First-principles data

Task: estimate the LDA result for Au8Zn2Ga (space group C2/m, No. 12).
Answer: density of states within about 0.4 eV of the Fermi level 0.282 states/eV per atom

Task: estimate the LDA result for Ca2NCl (space group R-3m, No. 166) (+4.5% [1-100]/[11-20] shear strain).
Answer: energy relative to the unstrained cell 5.838 meV/atom and shear stress 2.315 GPa

Task: estimate the PBEsol result for ZnP2 (space group Pna21, No. 33).
Answer: hole mass (harmonic mean over directions) 0.385 m_e
Experimentally, ZnP2 (P21/c) has a hole mass of 4.27 m_e (along a, exciton reflectivity and transmission spectra).

Q: What does PET-MAD-S 1.6+D3(BJ) (machine-learned potential) give for C4H5NO4S (space group P-1) (+1% biaxial strain in the (100) plane)?
A: The volume is 10.0 Å³/atom.
In experiments on unstrained C4H5NO4S (P-1), the volume is 10.29 Å³/atom (150 K, diffraction).

Task: estimate the LDA result for Ba2PH (space group P4/nmm) (remark: doubtful: it includes the strain energy of another functional's geometry).
Answer: formation energy -0.86 eV/atom

Q: What does r2SCAN give for PbCuSeF (space group P4/nmm, No. 129)?
A: The calculated band gap is 1.15 eV.

Task: estimate the SG4 result for LiCaLuF6 (space group P3) (+0.8% uniaxial strain along [1-100]) (remark: doubtful).
Answer: hole mass (harmonic mean over directions) 9.041 m_e

Q: What does LDA give for AuSbSn (space group R-3m, No. 166)?
A: The volume is 25.0 Å³/atom.

Task: estimate the PET-OMat-S (machine-learned potential) result for AuBe5-type UNi5.
Answer: lowest optical phonon at the zone centre (negative if imaginary) 70.25 cm⁻¹

Task: estimate the PBEsol result for hexagonal Ge2Bi2Te5 (space group P-3m1, No. 164) (-0.8% equibiaxial strain in (0001)).
Answer: hole mass (harmonic mean over directions) 0.143 m_e

Task: estimate the BEEF-vdW result for CaSn2Te3 (space group P-3m1).
Answer: mean electron effective mass 0.18 m_e

Q: What does r2SCAN give for Mg2AgGaSeO3 (space group Cm)?
A: The volume is 14.9 Å³/atom.